- Sr2PtSe (R-3m): MS2 calculated energy gap 1.24 eV
- AuSiAs (R3m), +1.5% uniaxial strain along [11-20]: r²SCAN calculated energy gap 0.99 eV
- FrScTe2 (P63/mmc): HSE06 calculated energy gap 1.65 eV
- Ba2InO3F (P4/nmm), -2% biaxial strain in the (001) plane: v2-sregTM calculated energy gap 2.48 eV; vs observed: unstrained Ba2InO3F (P4/nmm): band gap = 4.28 eV (powder, diffuse reflectance)
- BaCdOPo (P63mc): HSE06 calculated energy gap 1.51 eV
- AgCuBr6 (R-3): HSE06 (remark: doubtful: a missing or small moment may come from starting with too little spin, or none) calculated energy gap 0.00 eV
- WTi3C4 (I4/mmm): HSE06 calculated energy gap 0.00 eV
- cubic ReO3, +1.5% strain along [111], no Poisson relaxation: HSE06 calculated energy gap 0.00 eV; vs observed: unstrained ReO3 (Pm-3m): band gap = 0 eV (metallic, no gap)
- Ta2CoAl3 (R-3m): r²SCAN calculated energy gap 0.00 eV
- MgGa2Se4 (R-3m): rev-vdW-DF2 calculated energy gap 0.17 eV; vs observed: band gap = 2.2 eV (290 K, optical absorption)
- Zn5Se3STe (Cm), +2% biaxial strain in the (001) plane: r2SCAN0 calculated energy gap 3.00 eV
- RbAuC2 (P4/mmm), -4.5% uniaxial strain along [001]: HSE06 calculated energy gap 2.53 eV
- NbTaW4 (Cmmm): HSE06 calculated energy gap 0.00 eV
- Zr4SeS (P-6m2): HSE06 calculated energy gap 0.00 eV
- W5Mo4 (I4/mmm), biaxial ε∥ = -3%, (100) plane: mBEEF calculated energy gap 0.00 eV
- GaAsSSe3 (P1): PBE0 calculated energy gap 2.75 eV
- Zn2MgAl2 (I4/mmm): HISS calculated energy gap 0.00 eV
- MgZn4SeS2Te2 (Cm): PBEsol calculated energy gap 1.22 eV
- H4NI (P4/nmm): HSE06+D3 calculated energy gap 4.80 eV
- TaTi2MoP4 (Pmm2): r2SCAN+D3(BJ)-ATM calculated energy gap 0.00 eV
- GeO2 (P-3m1): HSE06+D3(BJ) calculated energy gap 5.36 eV; vs observed: GeO2 (rutile, P42/mnm): band gap = 4.68 eV
- SrSc2O4 (Ama2), +1% biaxial strain in the (010) plane, other dimensions held: HISS calculated energy gap 5.71 eV
- V2Ir3In (P4/mmm): HSE06 calculated energy gap 0.00 eV
- Y2O2Se (P-3m1), biaxial ε∥ = +1.2%, (0001) plane: HSE06 calculated energy gap 3.31 eV
- HfNbTa2C4 (P2/m): optB88-vdW calculated energy gap 0.00 eV
- Cr3Si-type Mo3Pt: PBEsol calculated energy gap 0.00 eV; vs observed: band gap = 0 eV (A15, a metal, no gap)
- ReMo2Mn (F-43m): r²SCAN (remark: not the ground state; doubtful) calculated energy gap 0.00 eV
- NbTi2InB (P4/mmm), with the lattice vectors of HfTi2InB: HISS calculated energy gap 0.00 eV
- Na2LiTlI4 (Cmmm): HSE06 calculated energy gap 3.55 eV
- RbLi2ScSb2 (P-3m1): r²SCAN calculated energy gap 0.65 eV
- YAl (Pm-3m): HSEsol calculated energy gap 0.00 eV
- CaGa2B2O7 (R32), at 2 GPa: HISS calculated energy gap 6.90 eV